Al3N2P (P3m1) by PET-OMat-S (machine-learned potential) → bulk modulus 128 GPa
Cu3Au-type Ag₃Au by EAM (force field) → bulk modulus 113 GPa
HfZrCN (P4/mmm) by DFT (PBEsol) → bulk modulus 264 GPa
ordered Ta₀.₅Nb₀.₅N (P3m1) by MACE-MPA-0 (machine-learned potential) → bulk modulus 227 GPa
ordered Sn₀.₀₆₂₅Ge₀.₀₆₂₅Si₀.₈₇₅ (P4̄2m) by GFN1-xTB (tight binding) → bulk modulus 83 GPa
Ga₂InP₂As (Imm2) by DFT (PBE) → bulk modulus 65 GPa
In₃AlAs₃Bi (Amm2) by PW91 → bulk modulus 46 GPa
ordered AlP₀.₅As₀.₅ (Ima2) by r2SCAN meta-GGA → bulk modulus 83 GPa
ZrSe₂ (Pca2₁) by GFN1-xTB (tight binding) → bulk modulus 63 GPa
Al₂GaSrSi (P3̄m1) by DFT (PBE) → bulk modulus 51 GPa
Al₁₀InBa₁₀Sb (Pmm2) by MACE-MPA-0 (machine-learned potential) → bulk modulus 30 GPa
ordered In₀.₅Ga₀.₅Se (P6̄m2) by PBE+D4 → bulk modulus 26 GPa
spinel Sc₂ZnO₄ by r2SCAN meta-GGA → bulk modulus 165 GPa
SnMgAu₂Y₂ (P3m1) by PET-OMat-S (machine-learned potential) → bulk modulus 64 GPa
MgBeO₂ (P3m1) by SevenNet-0 (machine-learned potential) → bulk modulus 135 GPa
GaSb by PET-OMat-S (machine-learned potential) → bulk modulus 46 GPa; vs experiment: bulk modulus 56 GPa (polycrystal, 298 K)
Ga2S3 (P-3m1) by DFT-LDA → bulk modulus 50 GPa; vs experiment: Ga2S3 (Cc): bulk modulus 49 GPa (powder, high-pressure X-ray diffraction data of Lai et al.)
ordered Sn₀.₀₆₂₅Si₀.₄₃₇₅Ge₀.₅ (P4̄m2) by PW91 → bulk modulus 70 GPa
GaTiCl₆ (R3) by rVV10 → bulk modulus 21 GPa
FeCo4Ni3 (P-4m2) by MEAM (force field) → bulk modulus 198 GPa
face-centered cubic Co by DFT (PBE) → bulk modulus 215 GPa; vs experiment: bulk modulus 182 GPa (300 K)
NiSi2 (Fm-3m) by DFT (PBEsol) → bulk modulus 159 GPa
wurtzite CuCl (P63mc) by PBE+D3(BJ) (remark: doubtful: the result may have an error that comes from the set-up or the analysis) → bulk modulus 45 GPa; vs experiment: CuCl (sphalerite, F-43m): bulk modulus 39.3 GPa
kappa-Co3AlC (Pm-3m), on the lattice of Co3ZnC by SevenNet-0 (machine-learned potential) → bulk modulus 211 GPa